DFT results

compound	symmetry	case	expt.	functional	result
orthorhombic tungsten ruthenium phosphide WRuP	#62	-	-	r²SCAN	crystal density 13.02 g/cm3; decomposition energy (negative if stable) 57 meV atom⁻¹; atomisation energy per atom 6.25 eV atom⁻¹; total DOS at the Fermi energy 0.70 per eV per atom
orthorhombic Zn2PoO3Cl2	#62	-	-	r²SCAN+rVV10	lowest zone-centre optical mode frequency -32 cm-1; wavenumber of the highest vibrational mode at the Brillouin zone center with TO–LO splitting 710 cm-1
tetragonal cesium gadolinium sulfide CsGdS4	#125	-	-	r²SCAN+rVV10	magnetic moment 0.00 Bohr magnetons per atom
orthorhombic hafnium cobalt silicide HfCoSi	#62	-	-	r²SCAN	magnetic moment 0.27 Bohr magnetons per atom
trigonal scandium titanium nitride ScTi2N3	#164	-	-	r²SCAN	lowest principal value of ρ_e-ph at room temperature from the r2SCAN functional 24.13 μΩ·cm; r2SCAN electrical resistivity anisotropy ratio (max/min) 1.55; ρ_ph(77 K) from Ziman's formula with r2SCAN 2.06 μΩ·cm; temperature coefficient of the phonon-limited resistivity at room temperature 0.45 % per K; τ_Drude (300 K, r2SCAN) 6.8 fs; ħω_p (r²SCAN) 5.12 eV
PbAc2Th2O6	I4/mmm	wavelength: 633, thickness: 200	-	PBEsol, from the optical spectrum	ω_p,intra 3.00 eV
cubic rubidium hexafluorohafnate	#225	-	-	r²SCAN	E_form -3.65 eV atom⁻¹
tetragonal lanthanum tungsten oxide LaW2O6	#123	-	-	r²SCAN	majority-minus-minority spin polarisation of the current 0.0 %; smallest principal value of the plasma frequency tensor 0.35 eV; free-carrier plasma frequency along the direction where it is highest 3.74 eV; resistivity–mean free path product 33.4 10⁻¹⁶ Ω m²; product of bulk resistivity and mean free path along the most favourable axis 22.4 10⁻¹⁶ Ω m²; square root of the Fermi-surface average of v_F² 6.34 10⁵ m/s
orthorhombic dysprosium gallium oxide Dy3GaO6	#36	-	-	r²SCAN	ε_∞ 3.88; lowest zone-centre optical mode frequency 75 cm-1; wavenumber of the highest vibrational mode at the Brillouin zone center with TO–LO splitting 687 cm-1; mean polar phonon frequency 241 cm-1
trigonal cesium barium telluride Cs2BaTe2	#164	-	-	r²SCAN+rVV10	magnetic moment 0.00 Bohr magnetons per atom
Nb2CS MAX phase	-	-	-	r²SCAN	E_form -0.89 eV atom⁻¹
Ca2Pd	I4/mmm	-	-	r²SCAN	lowest principal value of ρ_e-ph at room temperature from the r2SCAN functional 7.51 μΩ·cm; r2SCAN electrical resistivity anisotropy ratio (max/min) 1.36; ρ_ph(77 K) from Ziman's formula with r2SCAN 1.84 μΩ·cm; temperature coefficient of the phonon-limited resistivity at room temperature in r2SCAN 0.347 % per K; τ_Drude (300 K, r2SCAN) 30.6 fs; ħω_p (r²SCAN) 4.19 eV
orthorhombic yttrium rhodium silicide YRh3Si2	#66	-	-	r²SCAN+rVV10	E_form -1.11 eV atom⁻¹
tetragonal Rh2CoSn intermetallic	#139	-	-	r²SCAN	E_form -0.27 eV atom⁻¹
orthorhombic lithium cadmium aluminum phosphide Li2Cd2AlP3	#44	-	-	r²SCAN	mean atomic volume 19.2 Å^3/atom
rock-salt indium phosphide	-	-	-	linear response in PBEsol	dimensionless e-ph coupling constant 0.84
tetragonal PdIBr	#80	-	-	r²SCAN+rVV10, averaged at 300 K	mean hole effective mass m_h* 2.86 m_0
tetragonal dicobalt boride	#140	-	ordered moment 0.76 μB (tetragonal I4/mcm, for Co, magnetization)	r²SCAN	maximum local moment m_max 1.43 Bohr magnetons; absolute spin polarisation at the Fermi level 47 %
La2YAlC	P4/mmm	-	-	r²SCAN	E_form -0.33 eV atom⁻¹
hexagonal yttrium nickel arsenide YNiAs	#187	-	-	r²SCAN	E_form -1.17 eV atom⁻¹
orthorhombic mercuric bromide	#60	-	-	r²SCAN+rVV10	magnetic moment 0.00 Bohr magnetons per atom
cubic LiPrHoAl intermetallic	#216	-	-	r²SCAN	E_form -0.23 eV atom⁻¹
Mg2Ni3Be	R-3m	-	-	a learned potential, Reuss's bound at 300 K, on a structure that the potential relaxed and DFT didn't	MLIP-predicted bulk modulus (Reuss average) at room temperature 108.5 GPa
monoclinic actinium magnesium tin oxide Ac2MgSnO6	#14	-	-	r²SCAN	magnetic moment 0.00 Bohr magnetons per atom